| compound | symmetry | case | functional | remark | calculated minimum vertical band gap [eV] | experiment |
|---|---|---|---|---|---|---|
| (112̄0)-oriented SnSi₂Ge₃ surface | P3m1, no. 156 | 4.1 Å film, hydrogen-capped | LDA | - | 2.064 | - |
| ordered Sn₀.₅Ge₀.₅Te | Cm, no. 8 | - | HSE | - | 0.519 | - |
| GaTeCl | Pnnm, no. 58 | nanosheet, 1 layer | PBEsol+D3(BJ) | - | 2.458 | - |
| (100)-oriented alpha-cristobalite germanium dioxide surface | P4₁2₁2, no. 92 | 7.4 Å film | GGA-PBEsol | - | 2.641 | bulk GeO2 (rutile, P42/mnm): band gap = 4.68 eV (10 K, optical absorption) |
| MgTa₂O₆ (magnesium tantalate) | P4₂/mnm, no. 136 | - | HSE06@PBE | - | 4.815 | optical gap = 4.28 eV (at an unstated temperature, from the absorption edge in transmission, on a single crystal) |
| (001)-oriented rock-salt barium oxide surface | - | 5.5 Å film | GGA-PBEsol | - | 2.221 | bulk BaO (NaCl type, Fm-3m): smallest direct gap = 3.98 eV (single crystal, 2 K, direct gap at X point) |
| ordered Sn₀.₅Ge₀.₅Se₂ | C2/m, no. 12 | - | HSEsol | doubtful: the step to a band edge, which was taken from another method's bands, may not hold here | 0.812 | - |
| (112̄0)-oriented Al₂GaAs₃ surface | P3m1, no. 156 | 8.0 Å film | GGA-PBE | - | 1.452 | - |
| GeSb2Te4 | R3m | - | HSEsol | doubtful: the step to a band edge, which was taken from another method's bands, may not hold here | 0.428 | - |
| (101̄0)-oriented wurtzite zinc telluride surface | P6₃mc, no. 186 | 3.8 Å film | PBE0@PBE | - | 3.664 | ZnTe (P63mc): band gap = 2.3 eV (nanostructure, micro-photoluminescence of single nanowires at room temperature) |
| 3C-gallium phosphide | - | - | PBE+D3(BJ) | - | 1.925 | smallest direct gap = 2.78 eV (zincblende, 300 K) |
| NaN₃ (sodium azide) | C2/m, no. 12 | (100) slab, 8.9 Å film | HSE06@PBE | - | 5.463 | - |
| KYF4 | R-3m | (11-20) surface, 8.1 Å film | PBE0 | - | 8.985 | - |
| ordered W₀.₅Mo₀.₅Te₂ | Cm, no. 8 | nanosheet, 1 layer | HSE | - | 1.490 | - |
| BaSnF₄ (barium tetrafluorostannate) | P4/nmm, no. 129 | nanosheet, 2 layers | rev-vdW-DF2 | - | 3.458 | - |
| 4H-tin diselenide | - | nanosheet, 5 layers | HSE06@PBE | - | 1.227 | bulk SnSe2 (P-3m1): smallest direct gap = 1.62 eV (optical measurement) |